DFT results

1. K<sub>12</sub>Te<sub>26</sub>Ti<sub>13</sub> [R-3, No. 148]: PBEsol V/N 29.0 Å³ per atom
2. AlIn<sub>4</sub>N<sub>5</sub> [I-4m2, No. 119]: r2SCAN V/N 14.6 Å³ per atom
3. Cs<sub>5</sub>Fe<sub>3</sub>Ni<sub>2</sub>O<sub>10</sub> [C2, No. 5]: r2SCAN+U V/N 18.2 Å³ per atom
4. AlAsO4 [P-62c]: r2SCAN+rVV10 V/N 14.4 Å³ per atom; vs experiment: AlAsO4 (P3121): volume 13.66 Å³/atom (diffraction)
5. Mn<sub>2</sub>O<sub>6</sub>Ti [P4<sub>2</sub>/mnm, No. 136]: r2SCAN V/N 9.6 Å³ per atom
6. MgNi<sub>2</sub>Pd<sub>5</sub> [P4/mmm, No. 123]: r2SCAN V/N 14.1 Å³ per atom
7. BiFSb [P1, No. 1]: r2SCAN+rVV10 V/N 24.3 Å³ per atom
8. Cd<sub>4</sub>HgTe<sub>5</sub> [R3m, No. 160]: HSE06+D3 V/N 33.5 Å³ per atom
9. GeO<sub>6</sub>Zr<sub>2</sub> [P2<sub>1</sub>/c, No. 14]: r2SCAN V/N 11.1 Å³ per atom
10. KGd2Cl4 [C2/m]: r2SCAN V/N 27.0 Å³ per atom
11. GeN [Pbca, No. 61]: r2SCAN V/N 13.8 Å³ per atom
12. Co6PdPt [P4/mmm]: r2SCAN V/N 12.1 Å³ per atom
13. InO<sub>4</sub>W [P-1, No. 2], spin polarization neglected: r2SCAN V/N 11.9 Å³ per atom
14. AgAlSr [Ima2, No. 46]: r2SCAN V/N 25.3 Å³ per atom
15. InNO<sub>4</sub>Sr [P-1, No. 2]: r2SCAN V/N 13.8 Å³ per atom
16. HfAl3Si [Cmcm]: r2SCAN V/N 17.4 Å³ per atom